## PbBrI, sheet
DFT-PBEsol results
calculated minimum vertical band gap: 2.980 eV

## Sr₂ZrSnO₆ in #38, at 2 gigapascals
DFT-PBEsol results
calculated minimum vertical band gap: 3.088 eV

## tin disulfide (SnS₂) in #227
WC results
calculated minimum vertical band gap: 1.156 eV
experimental value: SnS2 (CdI2 type, P-3m1): smallest direct gap = 2.88 eV (single crystal, forbidden direct transitions, optical absorption)

## rutile germania in #136, uniaxial [100] strain of +2%, laterally clamped
HSE06+D3(BJ) results
calculated minimum vertical band gap: 3.321 eV
experimental value: unstrained GeO2 (rutile, P42/mnm): band gap = 4.6 eV (single crystal, spectroscopic ellipsometry)

## Ge₂NPO in #9, biaxial ε∥ = +1.2%, (001) plane
HSE06@PBE results
calculated minimum vertical band gap: 3.361 eV

## PtAsF, sheet, +3% uniaxial strain in its plane, at right angles to a shortest lattice vector, other dimensions held
DFT (LDA) results
calculated minimum vertical band gap: 2.025 eV

## HfZr₃O₈ in #115
LDA (VWN) results
calculated minimum vertical band gap: 4.053 eV

## boron nitride (BN) in #216
rev-vdW-DF2 results
calculated minimum vertical band gap: 8.838 eV
experimental value: BN (hexagonal (h-BN), P63/mmc): smallest direct gap = 6.45 eV (film, doped, 300 K, photocurrent excitation spectroscopy)

## W2Zr2S3Se5 in P3m1
GFN1-xTB (tight binding) results
remark: doubtful: it relaxed to a cell whose proportions differ from the given one's by over 8%
calculated minimum vertical band gap: 0.570 eV

## zinc-blende GaN in F-43m
DFT-PBE results
calculated minimum vertical band gap: 1.544 eV
experimental value: band gap = 3.28 eV (zinc blende, direct)

## CdSnSiGeO7 in P1, +2.4% uniaxial strain along [010]
BLYP results
calculated minimum vertical band gap: 2.420 eV

## BaSnZr₂O₆ in #123
vdW-DF-cx results
calculated minimum vertical band gap: 3.125 eV

## ZrHf2N4 in Pm
HSE06@PBE results
calculated minimum vertical band gap: 3.641 eV

## InGa₆AlN₈ in #6, +1% biaxial strain parallel to (010), zero out-of-plane strain
DFT-r2SCAN results
calculated minimum vertical band gap: 1.746 eV

## Cd₄SSe₂Te in #6, -1.5% axial strain in the [010] direction
DFT-PBE results
calculated minimum vertical band gap: 0.171 eV

## Ga₄TeSe₂S in #156
GW (G0W0 from PBE) results
calculated minimum vertical band gap: 1.389 eV

## CdHgS₂ in #156, +2.4% biaxial strain parallel to (10-10), zero out-of-plane strain
DFT-PBEsol results
remark: doubtful: the gap is so narrow that the bands may be crossed or inverted
calculated minimum vertical band gap: 0.049 eV

## fluorite calcium fluoride, biaxial ε∥ = -1%, (001) plane
DFT (LDA) results
calculated minimum vertical band gap: 7.043 eV
experimental value: unstrained CaF2 (fluorite, Fm-3m): smallest direct gap = 11.7 eV (single crystal, Γ15-Γ1 interband transition, above exciton peak, reflection spectra)

## PbSnSSe in #6, biaxial ε∥ = -3%, (001) plane
GW (G0W0 from PBE) results
calculated minimum vertical band gap: 0.840 eV

## ZrSiO4 in Cmmm, at 6 GPa
DFT-PBEsol results
calculated minimum vertical band gap: 1.473 eV

## In₃GaSe₃S in #156
HSEsol results
calculated minimum vertical band gap: 1.077 eV

## PbBr2 in Cmce, +1% biaxial strain in the (001) plane
GW (G0W0 from PBE) results
calculated minimum vertical band gap: 3.768 eV
experimental value: unstrained PbBr2 (Pnma): optical gap = 3.93 eV (8 K, two-photon excitation spectroscopy)

## Cs4ZnCl6 in Im-3m, at 4.5 GPa
PBE0@PBE results
calculated minimum vertical band gap: 6.215 eV

## GaAlBN3 in Amm2
DFT-HSE06 results
calculated minimum vertical band gap: 3.327 eV

## LaPb2TaO6 in R-3, +3.6% shear strain between [11-20] and [0001]
HSE06@PBE results
calculated minimum vertical band gap: 3.891 eV

## diamond cubic Si in Fd-3m
GFN1-xTB (tight binding) results
calculated minimum vertical band gap: 1.198 eV
experimental value: smallest direct gap = 3.4 eV (298 K, at Γ)

## Hg₂OI in #15, +0.8% axial strain in the [100] direction
PBE+D3(BJ) results
calculated minimum vertical band gap: 0.967 eV

## Al₄PN₃ in #8
optB88-vdW results
calculated minimum vertical band gap: 0.477 eV

## Ge₃Si₃N₈ in #6, at 4 gigapascals
PBE0 results
calculated minimum vertical band gap: 5.838 eV

## LiBSe₂ in #156, biaxial ε∥ = -1.5%, (0001) plane
DFT (LDA) results
remark: doubtful: the gap is so narrow that the bands may be crossed or inverted
calculated minimum vertical band gap: 0.190 eV

## KCuH2O2 in C2, at 10 GPa
DFT-PBEsol results
calculated minimum vertical band gap: 2.704 eV

## Ga₄PAs₃ in #6
HSE06@PBE results
calculated minimum vertical band gap: 1.500 eV
experimental value: Ga4PAs3 (alloy, F-43m): band gap = 1.72 eV (film, photoluminescence)